First-principles data

O6Sr2TaZr (No. 123) / MACE-MPA-0 (machine-learned potential) / formation enthalpy: -3.18 eV per atom
GeTa (No. 216), at 4 GPa / PET-OMAD-S (machine-learned potential) / average volume per atom: 23.1 Å³/atom
Al6TiW (No. 123) / DFT-LDA / D(EF): 0.384 states/eV per atom
In2NP (No. 160) / PET-OMAD-S (machine-learned potential) / average volume per atom: 20.2 Å³/atom
Cu5Mo2Ti3 (No. 156), at 10 GPa / r2SCAN meta-GGA / lattice parameter a: 2.646 Å / c-axis length: 22.00 Å / calculated density: 8.127 g/cc / mean NN distance: 2.577 Å / shortest Cu–X distance (X in the first shell): 2.463 Å / largest Cu–ligand distance in the first coordination shell: 2.683 Å
2H-CuInO2, applied [11-20]–[0001] shear of +1.2% / PET-OMAD-S (machine-learned potential) / strain energy per atom: 0.078 meV per atom / shearing stress (τ): 0.152 GPa
CrLi2O4V (No. 12), [001] axis strained uniaxially by +1.5% / GGA-PBE / largest O–ligand distance in the first coordination shell: 2.171 Å / average transverse strain: -0.286 %
Al3InO6 (No. 146), (0001) in-plane biaxial strain of -1.2% / GGA-PBEsol / strain energy per atom: 4.623 meV per atom / average in-plane stress (σxx + σyy)/2 (tensile > 0): -6.241 GPa
CMo2N3Ti2 (No. 25) / rSCAN (remark: doubtful: it includes the strain energy of another functional's geometry) / formation enthalpy: -1.01 eV per atom
La4N2Te3 (No. 58) / GGA-PBE / calculated density: 5.882 g/cc / mean NN distance: 2.704 Å / lattice parameter a: 7.787 Å / unit cell dimension b: 16.62 Å / c-axis length: 4.216 Å / average Te-site bond length (first coordination sphere): 3.301 Å
CaCoF7Li2 (No. 46) / PBE+U / formation enthalpy: -3.08 eV per atom
InBN2 (P3m1) / GGA-PBEsol (remark: doubtful) / mean electronic dielectric constant ε∞: 8.168
GeSi2Sn (No. 160) / SCAN (remark: doubtful: the gap is so narrow that the bands may be crossed or inverted) / calculated minimum direct energy gap: 0.222 eV
B1 HLi, [111] axis strained uniaxially by -2% / GW (G0W0@PBEsol) / calculated minimum direct energy gap: 4.706 eV
Ge-IV / TPSS / N(E) within ~0.2 eV of EF: 0.199 states/eV per atom
anatase HfO2 (No. 141) / DFT-LDA / formation enthalpy: -3.96 eV per atom; vs experiment: HfO2 (phase not stated): formation enthalpy = -1114 kJ/mol (298 K)
FeS (No. 119) / DFT-LDA (remark: doubtful: the cells may be in different spin or electronic states, so their differences needn't come from the stated change) / average volume per atom: 14.2 Å³/atom; vs experiment: FeS (P-62c): volume = 15.09 Å³/atom (diffraction)
HfSnS4 (Pmmn) / HSE06@PBE / calculated minimum direct energy gap: 1.761 eV
O7ScSi2Y (No. 5), [100] axis strained uniaxially by +2% / GGA-PBEsol / strain energy per atom: 3.220 meV per atom / applied uniaxial stress (σ > 0 for tension): 4.407 GPa
Ge5N8Si (No. 6), [001] axis strained uniaxially by -0.75% / PET-OMat-S (machine-learned potential) / softest optical mode frequency at q = 0 (negative if unstable): 111.3 cm-1
PbSi4Ge5 (I-4m2), -2% biaxial strain in the (001) plane / revTPSS / N(E) within ~0.2 eV of EF: 0.117 states/eV per atom
CuAu-ordered AsGa2Sb (No. 115), ε_biax = +2.4% in the (001) plane, all other strains zero / GGA-PBEsol / strain energy per atom: 11.44 meV per atom / average in-plane stress (σxx + σyy)/2 (tensile > 0): 2.900 GPa
Ag3Co3CrO8 (No. 166) / PBE+U / lattice parameter a: 5.749 Å / c-axis length: 17.76 Å
NbSi2Ti (No. 25) / DFT-LDA (remark: doubtful: it includes the strain energy of another functional's geometry) / formation enthalpy: -0.51 eV per atom